According to r2SCAN+rVV10, Mg5Al4Pb3C4 (space group R-3m) (no spin) has a calculated Eg of 0.00 eV.

At the evGW0 level, delafossite CuGaO2 (space group R-3m) shows a calculated Eg of 2.22 eV. Experimentally, it has a band gap of 2.55 eV (powder, optical absorption).

At the DFT-HSE06 level, AgFeSe2 (space group Pmc21) shows a calculated Eg of 1.61 eV. Measurements on AgFeSe2 (phase not stated) find a band gap of 0.23 eV.

At the HSE06+D3 level, Na₉H₄F₅ (space group C2/m) shows a calculated Eg of 5.42 eV.

According to G0W0 with spin-orbit coupling, CdSiP2 (space group I-42d) has a calculated Eg of 2.15 eV. Experimentally, it has a band gap of 2.2 eV (chalcopyrite, 298 K).

At the DFT-r2SCAN level, UIr₃B₂ (space group P6/mmm) shows a calculated Eg of 0.00 eV. In experiments on UIr3B2 (phase not stated), the band gap is 0 eV (a metal, no gap).

At the DFT-HSE06 level, TlIn3Br4 (space group Amm2) shows a calculated Eg of 1.76 eV.

According to DFT-r2SCAN, rhombohedral CsGeCl₃ has a calculated Eg of 2.37 eV.

At the DFT-HSE06 level, RbBiTe₂ (space group R3̄m) shows a calculated Eg of 1.55 eV.

According to DFT-PBE, Ta₅Mo₂Re (space group P4/mmm) has a calculated Eg of 0.00 eV.

At the DFT-HSE06 level, YHS (space group P6̄m2) shows a calculated Eg of 2.50 eV.

According to DFT-r2SCAN, YbRu₂P₂ (space group I4/mmm) has a calculated Eg of 0.00 eV.

At the PBE0 level, LuAl(BO3)2 (space group R-3) shows a calculated Eg of 8.55 eV.

At the DFT-HSE06 level, paraelectric SbSI shows a calculated Eg of 2.30 eV. When SbSI (Pnma) is measured, the optical gap is 1.95 eV (paraelectric, 300 K, optical absorption edge).

According to DFT (LDA), Sc₂In₃ (space group P4/m) has a calculated Eg of 0.00 eV.

According to HSE06+D3, CaHBr (space group P4/nmm) has a calculated Eg of 4.98 eV.